Simulation summary

r2SCAN predicts that aluminum phosphate (space group I-4, #82) (+1% biaxial strain in the (001) plane) has a lowest optical phonon at the zone centre (negative if imaginary) of 120.2 cm⁻¹, a mean electronic relative permittivity of 2.077, a long-wavelength refractive index (mean over directions) of 1.441 and a birefringence (extraordinary less ordinary index) of 0.001. Measurements on unstrained AlPO4 (P3221) find an electronic permittivity of 2.32 (in the basal plane, optical value quoted from Weber's handbook). Measurements on unstrained AlPO4 (berlinite, P3121) find a refractive index of 1.524 (mean of ordinary and extraordinary indices, wavelength not clearly stated).

GFN1-xTB (tight binding) predicts that a sheet of W2MoS3Se3 (-1.2% uniaxial strain in its plane, at right angles to a shortest lattice vector) has an energy relative to the unstrained cell of 1.406 meV/atom and a uniaxial stress, positive in tension of -1.240 N/m.

rVV10 gives ScB2N3 (space group Fmm2, #42) an electron effective mass of 0.56 electron masses.

rigid-ion Morse (force field) predicts that SrBaTi2O6 (space group P4/mmm, #123) has a volume of 12 Å³ per atom.

WC predicts that TiVGe2 (space group R-3m) has a calculated band gap of 0.0 eV.

PET-OMat-S (machine-learned potential) predicts that zinc-blende HgSe (space group F-43m) (+2.4% biaxial strain in the (001) plane, other dimensions held) has a lowest optical phonon at the zone centre (negative if imaginary) of 98.74 cm⁻¹.

PBE predicts that SmPtSi3 (space group I4mm, #107) (-1% biaxial strain in the (001) plane) has a magnetic moment of 1.1 μB per atom.

r2SCAN predicts that Zn3S2Se (space group Cm, #8) has a volume of 21 Å³ per atom.

PET-OMat-S (machine-learned potential) predicts that Si8C5Ge3 (space group Cm, #8) (-1.2% uniaxial strain along [001]) has a volume of 14 Å³ per atom.

PBEsol gives YAlPAs (space group Pmm2, #25) a formation energy of -0.6 eV per atom.

EAM (force field) predicts that PtCoPd (space group P3m1, #156) has a volume of 14 Å³ per atom.

LDA predicts that Ag3Sb (space group Pmm2) (-2% uniaxial strain along [001]) has a calculated band gap of 0.0 eV. Experimentally, unstrained Ag3Sb (phase not stated) has a band gap of 0 eV (metallic, no gap).

GLLB-SC predicts that cadmium sulfide (space group F-43m, #216) (on the lattice of CdSe) has a calculated band gap of 1.9 eV. As measured, unstrained CdS (zincblende, F-43m) has a band gap of 2.4 eV (300 K, direct).

PBE+D3(BJ) predicts that RbPb2I5 (space group I4/mcm, #140) (+1.5% biaxial strain in the (110) plane) has a volume of 40 Å³ per atom.

r2SCAN gives GaBNP (space group P3m1, #156) (at 15 GPa) a lowest optical phonon at the zone centre (negative if imaginary) of 151.8 cm⁻¹.

PBEsol predicts that tungsten diphosphide (space group C2/m, #12) (-3% uniaxial strain along [010]) has a density of states within about 0.2 eV of the Fermi level of 0.251 states/eV per atom, an energy relative to the unstrained cell of 12.48 meV/atom and a uniaxial stress, positive in tension of -9.283 GPa.

HSEsol predicts that SrPbTiSnO6 (space group P4/nmm, #129) (remark: doubtful: it includes the strain energy of another functional's geometry) has an energy relative to the F-43m order of 11.01 meV/atom.

PBE predicts that ordered Cs0.5Rb0.5Br4 (space group Pc, #7) has a volume of 41 Å³ per atom.

r2SCAN gives tin dioxide (space group C2/c, #15) a mean distance from the Sn site to its 4 nearest neighbours of 1.993 Å.

r2SCAN+rVV10 predicts that ZrSSe (space group P3m1, #156) has a calculated smallest direct gap of 1.520 eV.

PBEsol gives lithium niobate (space group C2/m, #12) a shortest distance from O to its first shell of neighbours of 1.943 Å and a longest distance from O to its first shell of neighbours of 2.074 Å.

PBE gives ordered Hf0.75Ti0.25V2 (space group R3m, #160) a magnetic moment of 0.0 μB per atom.

PBEsol gives L12 MnNi3 (space group Pm-3m, #221) a density of states within about 0.2 eV of the Fermi level of 1.122 states/eV per atom, a spin polarisation near the Fermi level of 10.21 % and a largest spin moment on one atom of 3.059 μB. Experiment gives it an ordered moment of 3.18 μB (powder, for Mn, ordered, W = 0.905, neutron diffraction).

rVV10 predicts that Ga4TeSeS2 (space group P3m1, #156) (+1.5% biaxial strain in the (0001) plane) (remark: without LO-TO splitting) has a highest zone-center phonon of 292 cm⁻¹.

PBEsol gives TaN (space group P63mc) a volume of 13 Å³ per atom. As measured, TaN (P6/mmm) has a volume of 11.28 Å³/atom (diffraction).

PET-OMAD-S (machine-learned potential) gives an ultrathin sheet of molybdenum disulfide (+1.6% uniaxial strain in its plane, at right angles to a shortest lattice vector, other dimensions held) an energy relative to the unstrained cell of 2.523 meV/atom and a uniaxial stress, positive in tension of 1.885 N/m.

PBEsol gives B3 aluminum phosphide an electron effective mass of 0.32 electron masses.

PBE0@PBE gives CdZn3Se3Te (space group Pmm2) (+3.6% shear strain between [010] and [100]) a calculated band gap of 2.3 eV.

r2SCAN predicts that Al4AsPSe3 (space group P-6m2, #187) has a density of states within about 0.2 eV of the Fermi level of 0.120 states/eV per atom.

SevenNet-l3i5 (machine-learned potential) predicts that diiridium phosphide (space group Fm-3m, #225) has a volume of 15 Å³ per atom. In the lab, it shows a volume of 14.19 Å³/atom (diffraction).

MEAM (force field) predicts that MgAl (space group R-3m) (-2% uniaxial strain along [1-100]) has an energy relative to the unstrained cell of 1.425 meV/atom and a uniaxial stress, positive in tension of -1.158 GPa.

LDA gives KCdSb (space group P4/nmm, #129) a volume of 29 Å³ per atom.